Computed values

compound  symmetry  case  experimental value  method  remark  result
Ga<sub>2</sub>PdLi  Fm-3m, #225  -  -  MS2  -  electronic density of states near the Fermi level (within about 0.2 eV) 0.212 states/eV per atom; ⟨v<sub>F</sub>⟩ 11.10 10⁵ m/s
CaCu5-type Ni<sub>5</sub>La  -  -  -  PW91  -  electronic density of states near the Fermi level (within about 0.2 eV) 0.971 states/eV per atom; spin polarization near the Fermi level -40.17 %; maximum site-projected spin moment 0.341 μB
AuCoAs<sub>4</sub>  C2/m, #12  -  -  rev-vdW-DF2  -  electronic density of states near the Fermi level (within about 0.2 eV) 0.519 states/eV per atom
TiSi2-type TiGe<sub>2</sub>  -  -  -  SCAN  -  electronic density of states near the Fermi level (within about 0.2 eV) 0.348 states/eV per atom
Nb<sub>2</sub>Ti<sub>3</sub>N<sub>5</sub>  R-3m, #166  -  -  r2SCAN  -  electronic density of states near the Fermi level (within about 0.2 eV) 0.388 states/eV per atom
TeMoO6  Pmm2  -  -  r2SCAN  doubtful  electronic density of states near the Fermi level (within about 0.2 eV) 0.061 states/eV per atom
NiCo<sub>2</sub>FeB<sub>2</sub>  Fmm2, #42  -1% biaxial strain in the (100) plane  -  WC  -  electronic density of states near the Fermi level (within about 0.2 eV) 0.974 states/eV per atom; spin polarization near the Fermi level -49.27 %; maximum site-projected spin moment 1.999 μB
Hf2RuNiSi2  R-3m  at 3 GPa  -  PBE  doubtful  electronic density of states near the Fermi level (within about 0.2 eV) 0.270 states/eV per atom
PdCo<sub>2</sub>  Cmcm, #63  spins ferromagnetic  -  PBEsol  -  electronic density of states near the Fermi level (within about 0.2 eV) 0.827 states/eV per atom; spin polarization near the Fermi level -65.48 %; maximum site-projected spin moment 1.809 μB
Heusler GaMnCo<sub>2</sub>  -  -  ordered moment = 3 μB (L21, for Mn)  r2SCAN  -  electronic density of states near the Fermi level (within about 0.2 eV) 0.584 states/eV per atom; ⟨v<sub>F</sub>⟩ 2.435 10⁵ m/s; spin polarization near the Fermi level 27.32 %; maximum site-projected spin moment 2.864 μB
SnNiH<sub>3</sub>  Cmcm, #63  -  -  r2SCAN+rVV10  -  electronic density of states near the Fermi level (within about 0.2 eV) 0.127 states/eV per atom
ordered Ta<sub>0.5</sub>Nb<sub>0.5</sub>S<sub>1.5</sub>Se<sub>0.5</sub>  P3m1, #156  -  -  vdW-DF-C09  -  electronic density of states near the Fermi level (within about 0.2 eV) 0.838 states/eV per atom
Ni<sub>3</sub>Si  Pm-3m, #221  at 5 GPa  -  PBEsol  doubtful  electronic density of states near the Fermi level (within about 0.2 eV) 0.439 states/eV per atom
AlNbB<sub>4</sub>  Pmmm, #47  +1.2% biaxial strain in the (100) plane  -  PBE  -  electronic density of states near the Fermi level (within about 0.2 eV) 0.227 states/eV per atom; energy relative to the unstrained structure 4.174 meV atom⁻¹; average in-plane stress (tensile positive) 6.162 GPa
Al<sub>4</sub>NiPt<sub>3</sub>  R3, #146  -  -  PBEsol  -  electronic density of states near the Fermi level (within about 0.2 eV) 0.190 states/eV per atom
NbMoN2  P-3m1  at 15 GPa  -  SCAN  -  electronic density of states near the Fermi level (within about 0.2 eV) 0.372 states/eV per atom; ⟨v<sub>F</sub>⟩ 6.433 10⁵ m/s
V<sub>2</sub>Cr<sub>3</sub>N<sub>5</sub>  R-3m, #166  at 15 GPa  -  MS2  doubtful  electronic density of states near the Fermi level (within about 0.2 eV) 0.248 states/eV per atom; spin polarization near the Fermi level -96.25 %; maximum site-projected spin moment 2.478 μB
ScNbH2  Pmmm  +3.6% biaxial strain in the (100) plane, other dimensions held  -  PBEsol  -  electronic density of states near the Fermi level (within about 0.2 eV) 0.476 states/eV per atom
rutile-type WO<sub>2</sub>  -  -  -  SCAN  -  electronic density of states near the Fermi level (within about 0.2 eV) 0.225 states/eV per atom
ZrWSeTe<sub>3</sub>  P3m1, #156  -2.25% uniaxial strain along [1-100]  -  rev-vdW-DF2  -  electronic density of states near the Fermi level (within about 0.2 eV) 0.382 states/eV per atom
PtRuO<sub>4</sub>  Cmmm, #65  -  -  PBEsol  -  electronic density of states near the Fermi level (within about 0.2 eV) 0.625 states/eV per atom
ordered SrGa<sub>1.5</sub>Al<sub>2.5</sub>  P2, #3  -3.6% uniaxial strain along [001]  -  PBEsol  -  electronic density of states near the Fermi level (within about 0.2 eV) 0.231 states/eV per atom; energy relative to the unstrained structure 8.819 meV atom⁻¹; tension-positive uniaxial stress -3.723 GPa
FeO  Fm-3m, #225  started as I4/mmm  ordered moment = 4.03 μB (for Fe, for the composition Fe₀.₉₉O, at 8 K, by neutron diffraction, on a powder)  PBE  -  electronic density of states near the Fermi level (within about 0.2 eV) 0.624 states/eV per atom; ⟨v<sub>F</sub>⟩ 3.147 10⁵ m/s; spin polarization near the Fermi level -95.82 %; maximum site-projected spin moment 3.585 μB
Ni<sub>6</sub>SbSe<sub>2</sub>  I4mm, #107  on the lattice of Ni6SbTe2  -  PBE  -  electronic density of states near the Fermi level (within about 0.2 eV) 1.006 states/eV per atom